Computed values

Formula & Symmetry & System & lab value & Functional & Result \\
\hline
4Hb-TaS2 & P63/mmc & - & a = 3.332, c = 23.62 Å (4Hb); TaS2 (β, hexagonal): density = 7.05 g/cm³ & r2SCAN+D3(BJ) & a-axis lattice constant 3.342 Å; cell length c 23.80 Å; ρ_calc 7.069 g/cm³; average nearest-neighbour interatomic distance 2.465 Å; smallest first-neighbour distance of sulfur 2.460 Å; longest center-to-vertex distance in the S coordination polyhedron 2.471 Å \\
monoclinic C8H8BrNO2 & P21, monoclinic & at 1 GPa & C8H8BrNO2 (P21): a = 3.985, b = 9.108, c = 12.141 Å (single crystal, 296 K, single-crystal X-ray diffraction, on the paper's own axes) & r2SCAN+D3(BJ) & a-axis lattice constant 3.707 Å; b 9.025 Å; cell length c 11.59 Å; ρ_calc 1.993 g/cm³; average nearest-neighbour interatomic distance 1.184 Å; smallest first-neighbour distance of nitrogen 1.008 Å \\
monoclinic In4AlGa5As8Bi2 & C2, monoclinic & - & - & DFT (r2SCAN) & a-axis lattice constant 5.976 Å; b 30.02 Å; cell length c 5.974 Å; ρ_calc 5.740 g/cm³; average nearest-neighbour interatomic distance 2.546 Å; cell angle beta (conventional cell) 90.04 degrees \\
CO2 & P42/mnm & at 4 GPa & CO2 (dry ice, Pa-3) at ambient pressure: density = 1.563 g/cm³ & r2SCAN+rVV10 & a-axis lattice constant 3.867 Å; cell length c 4.423 Å; ρ_calc 2.210 g/cm³; average nearest-neighbour interatomic distance 1.165 Å; shortest distance between carbon and a neighbouring atom 1.165 Å \\
orthorhombic In3AlP2Sb2 & Amm2, orthorhombic & - & - & DFT (r2SCAN) & a-axis lattice constant 4.346 Å; b 8.616 Å; cell length c 12.28 Å; ρ_calc 4.891 g/cm³; average nearest-neighbour interatomic distance 2.572 Å; smallest first-neighbour distance of phosphorus 2.441 Å \\
trigonal W2Pb2S5Se3 & P3m1, trigonal & at 2 GPa & - & r2SCAN+rVV10 & a-axis lattice constant 3.540 Å; ρ_calc 7.680 g/cm³; average nearest-neighbour interatomic distance 2.579 Å; smallest first-neighbour distance of tungsten 2.466 Å; longest center-to-vertex distance in the W coordination polyhedron 2.572 Å; change in cell volume -4.796 % \\
orthorhombic GaAlB6N8 & Pmm2, orthorhombic & at 1 GPa & - & r2SCAN+rVV10 & a-axis lattice constant 2.640 Å; b 12.46 Å; cell length c 4.719 Å; ρ_calc 2.927 g/cm³; average nearest-neighbour interatomic distance 1.499 Å \\
cubic K2SnCl6 & Fm-3m & - & a = 9.988 Å, density = 2.71 g/cm³ (cubic) & DFT (r2SCAN) & a-axis lattice constant 9.998 Å; ρ_calc 2.723 g/cm³; average nearest-neighbour interatomic distance 2.684 Å \\
monoclinic AgCuZn4 & C2/m, monoclinic & -4.5% biaxial strain in the (100) plane & - & DFT (r2SCAN) & a-axis lattice constant 9.538 Å; b 3.256 Å; cell length c 5.528 Å; ρ_calc 8.754 g/cm³; average nearest-neighbour interatomic distance 2.593 Å; smallest first-neighbour distance of zinc 2.572 Å \\
orthorhombic ScRh4In3 & Pmmm, orthorhombic & - & - & DFT (r2SCAN) & a-axis lattice constant 3.356 Å; b 4.426 Å; cell length c 8.874 Å; ρ_calc 10.09 g/cm³; average nearest-neighbour interatomic distance 2.769 Å; smallest first-neighbour distance of rhodium 2.765 Å \\
scheelite-type CaMoO4 & - & at 2 GPa & CaMoO4 (powellite, I41/a) at ambient pressure: density = 4.26 g/cm³; CaMoO4 (scheelite, I41/a) at ambient pressure: a = 5.226, c = 11.43 Å (298 K, X-ray diffraction) & hybrid DFT (HSE06) & a-axis lattice constant 5.210 Å; cell length c 11.35 Å; ρ_calc 4.313 g/cm³; average nearest-neighbour interatomic distance 1.876 Å; smallest first-neighbour distance of oxygen 1.763 Å; longest center-to-vertex distance in the O coordination polyhedron 1.763 Å \\
tetragonal NaMoIn2F6 & I4/mmm, tetragonal & - & - & hybrid DFT (HSE06) & a-axis lattice constant 6.144 Å; cell length c 8.700 Å; ρ_calc 4.678 g/cm³; average nearest-neighbour interatomic distance 2.283 Å \\
Ba3SrNb2O9 & P63/mmc & +2% biaxial strain in the (0001) plane & unstrained Ba3SrNb2O9 (P63/mmc): a = 6.064, c = 15.38 Å (diffraction) & DFT (r2SCAN) & a-axis lattice constant 6.142 Å; cell length c 15.62 Å; ρ_calc 5.399 g/cm³; average nearest-neighbour interatomic distance 2.168 Å; smallest first-neighbour distance of niobium 1.881 Å; longest center-to-vertex distance in the Nb coordination polyhedron 1.881 Å \\
monoclinic C4H8N2O3 & P21, monoclinic & at 2 GPa & C4H8N2O3 (P21): a = 5.062, b = 6.7, c = 8.054 Å (single crystal, 90 K, single-crystal X-ray diffraction, on the paper's own axes) & HSE06+D3 & a-axis lattice constant 4.956 Å; b 6.400 Å; cell length c 7.907 Å; ρ_calc 1.753 g/cm³; average nearest-neighbour interatomic distance 1.111 Å; smallest first-neighbour distance of oxygen 1.244 Å \\
triclinic Ba2HfBiO6 & P-1, triclinic & - & - & DFT (r2SCAN) & a-axis lattice constant 6.019 Å; b 6.021 Å; cell length c 6.039 Å; ρ_calc 8.088 g/cm³; average nearest-neighbour interatomic distance 2.224 Å \\
rhombohedral Ga2Al5P7 & R3m, rhombohedral & - & - & hybrid DFT (HSE06) & a-axis lattice constant 3.866 Å; cell length c 66.28 Å; ρ_calc 2.853 g/cm³; average nearest-neighbour interatomic distance 2.367 Å \\
monoclinic C8H6Se2 & P21/c, monoclinic & at 3 GPa & - & r2SCAN+D3(BJ) & a-axis lattice constant 9.098 Å; b 5.382 Å; cell length c 7.332 Å; ρ_calc 2.612 g/cm³; average nearest-neighbour interatomic distance 1.213 Å; smallest first-neighbour distance of carbon 1.075 Å \\
monoclinic In2Ga2As3Sb & Cm, monoclinic & - & - & DFT (r2SCAN) & a-axis lattice constant 14.17 Å; b 4.242 Å; cell length c 7.363 Å; ρ_calc 5.454 g/cm³; average nearest-neighbour interatomic distance 2.555 Å; cell angle beta (conventional cell) 99.97 degrees \\
TiMo3 & Fm-3m & +1% biaxial strain in the (111) plane & - & DFT (r2SCAN) & a-axis lattice constant 6.314 Å; ρ_calc 8.861 g/cm³; average nearest-neighbour interatomic distance 2.693 Å; smallest first-neighbour distance of titanium 2.695 Å; longest center-to-vertex distance in the Ti coordination polyhedron 2.747 Å; perpendicular strain ε⊥ along the (111) normal -1.193 % \\
rhombohedral PtNiF2 & R-3m, rhombohedral & +1.2% biaxial strain in the (0001) plane & - & r2SCAN+rVV10 & a-axis lattice constant 2.781 Å; cell length c 25.64 Å; ρ_calc 8.462 g/cm³; average nearest-neighbour interatomic distance 2.168 Å; smallest first-neighbour distance of fluorine 1.964 Å; longest center-to-vertex distance in the F coordination polyhedron 1.964 Å \\
tetragonal Nb4Fe2NiPtSn4 & I-4, tetragonal & - & - & hybrid DFT (HSE06) & a-axis lattice constant 6.004 Å; cell length c 11.97 Å; ρ_calc 9.332 g/cm³; average nearest-neighbour interatomic distance 2.545 Å \\
InAl5P2As4 & P3m1 & -0.5% biaxial strain in the (0001) plane & - & hybrid DFT (HSE06) & a-axis lattice constant 3.990 Å; cell length c 19.74 Å; ρ_calc 3.730 g/cm³; average nearest-neighbour interatomic distance 2.426 Å; smallest first-neighbour distance of aluminum 2.371 Å; longest center-to-vertex distance in the Al coordination polyhedron 2.456 Å \\
tetragonal LaFe4Al8 & I4/mmm, tetragonal & -0.75% biaxial strain in the (001) plane & unstrained LaFe4Al8 (ThMn12 type, I4/mmm): a = 8.82 Å (X-ray diffraction) & DFT (PBEsol) & a-axis lattice constant 8.686 Å; cell length c 5.007 Å; ρ_calc 5.082 g/cm³; average nearest-neighbour interatomic distance 2.584 Å; smallest first-neighbour distance of lanthanum 2.979 Å; longest center-to-vertex distance in the La coordination polyhedron 3.316 Å \\
orthorhombic RePd5 & Cmmm, orthorhombic & -1.2% biaxial strain in the (001) plane & - & DFT (r2SCAN) & a-axis lattice constant 3.851 Å; b 11.53 Å; cell length c 3.943 Å; ρ_calc 13.63 g/cm³; average nearest-neighbour interatomic distance 2.675 Å; smallest first-neighbour distance of palladium 2.658 Å \\
orthorhombic ScNi2Pt2Au & Imm2, orthorhombic & +0.8% biaxial strain in the (001) plane & - & DFT (r2SCAN) & a-axis lattice constant 4.903 Å; b 5.334 Å; cell length c 6.908 Å; ρ_calc 13.78 g/cm³; average nearest-neighbour interatomic distance 2.592 Å; smallest first-neighbour distance of scandium 2.876 Å \\
monoclinic B6As5Sb & Cm, monoclinic & - & - & hybrid DFT (HSE06) & a-axis lattice constant 17.82 Å; b 3.428 Å; cell length c 5.945 Å; ρ_calc 5.443 g/cm³; average nearest-neighbour interatomic distance 2.072 Å; cell angle beta (conventional cell) 109.4 degrees \\
monoclinic CaZnIn & C2/m, monoclinic & - & - & DFT (PBEsol) & a-axis lattice constant 10.85 Å; b 4.603 Å; cell length c 7.365 Å; ρ_calc 5.289 g/cm³; average nearest-neighbour interatomic distance 2.815 Å; cell angle beta (conventional cell) 131.2 degrees \\
tetragonal La2NBi & P4/nmm, tetragonal & - & a = 4.806, c = 9.483 Å & DFT (r2SCAN) & a-axis lattice constant 4.828 Å; cell length c 9.550 Å; ρ_calc 7.471 g/cm³; average nearest-neighbour interatomic distance 2.629 Å \\
hexagonal RbPbBi & P63mc, hexagonal & - & - & hybrid DFT (HSE06) & a-axis lattice constant 4.709 Å; cell length c 13.44 Å; ρ_calc 6.453 g/cm³; average nearest-neighbour interatomic distance 3.287 Å; smallest first-neighbour distance of bismuth 3.083 Å; longest center-to-vertex distance in the Bi coordination polyhedron 3.083 Å \\
orthorhombic Pb2Sc2O5 & Pbam, orthorhombic & at 6 GPa & - & DFT (r2SCAN) & a-axis lattice constant 5.737 Å; b 11.32 Å; cell length c 3.919 Å; ρ_calc 7.621 g/cm³; average nearest-neighbour interatomic distance 2.093 Å; average Pb-site bond length (8 nearest neighbors) 2.734 Å \\
InTeF & P-1 & - & - & rev-vdW-DF2 & a-axis lattice constant 4.205 Å; b 5.873 Å; cell length c 6.589 Å; ρ_calc 5.731 g/cm³; average nearest-neighbour interatomic distance 2.362 Å \\
trigonal HfTiPtS6 & P3m1, trigonal & - & - & r2SCAN+D3(BJ) & a-axis lattice constant 3.528 Å; cell length c 16.77 Å; ρ_calc 5.639 g/cm³; average nearest-neighbour interatomic distance 2.448 Å \\